At the DFT-PBEsol level, CuNiCoMo (I-4m2, No. 119) shows a min. optical phonon freq. at Γ (imag. as negative) of 185.8 1/cm.
At the LAK level, SnSr (Cmcm, No. 63) shows an electronic density of states near the Fermi level (within about 0.2 eV) of 0.380 states/eV per atom.
According to DFT (r2SCAN), cubic boron nitride has a mean atomic volume of 5.9 Å^3/atom. Experimentally, BN (F-43m) has a volume of 5.91 Å³/atom (diffraction).
According to DFT-PBEsol, TiHf (P4/mmm, No. 123) has a K_0 of 111 GPa.